Computed values

Crystal & Space group & Case & observed & Method & Remark & Highest Γ-point phonon frequency [1/cm] \\
\hline
lithium strontium calcium arsenide Li$_2$SrCaAs$_2$ & P$\bar{3}$m1, #164 & - & - & DFT (PBEsol) & without LO-TO splitting & 416 \\
Pt$_6$CdAg$_3$ intermetallic & Pm, #6 & (010) in-plane biaxial strain of +0.75% & - & PET-OMAD-S (machine-learned potential) & without LO-TO splitting & 210 \\
Nb2Mo4IrGa & Pm & - & - & PET-OMAD-S (machine-learned potential) & without LO-TO splitting & 279 \\
cesium rubidium iridium sulfide CsRb$_2$Ir$_3$S$_6$ & Cm, #8 & (001) in-plane biaxial strain of -1% & - & PET-MAD-S 1.6+D3(BJ) (machine-learned potential) & without LO-TO splitting & 351 \\
Nb$_5$Mo$_3$ intermetallic & P4/mmm, #123 & - & - & SevenNet-l3i5 (machine-learned potential) & without LO-TO splitting & 191 \\
TiSiC$_2$ & Pmc2$_1$, #26 & - & - & SevenNet-0 (machine-learned potential) & without LO-TO splitting & 749 \\
Lu2NiZn & Amm2 & - & - & DFT (PBEsol) & without LO-TO splitting & 192 \\
cinnabar (HgS) & - & (11$\bar{2}$0) in-plane biaxial strain of -1.6% & unstrained HgS (P3121): highest zone-centre phonon = 342 cm⁻¹ (Raman and infrared spectroscopy) & PET-MAD-S 1.6+D3(BJ) (machine-learned potential) & without LO-TO splitting & 339 \\
ZrPtNi$_4$ intermetallic & F$\bar{4}$3m, #216 & under 7.5 GPa & - & HSE06 hybrid DFT & without LO-TO splitting & 398 \\
stannite SnMnCu$_2$S$_4$ & - & (110) in-plane biaxial strain of +1.5% & - & PET-OMat-S (machine-learned potential) & without LO-TO splitting & 310 \\
AlBN2 & R3m & at 3 GPa & - & DFT (PBEsol) & without LO-TO splitting & 1034 \\
titanium copper germanide Ti$_2$CuGe & P4/mmm, #123 & - & - & PET-OMat-S (machine-learned potential) & without LO-TO splitting & 313 \\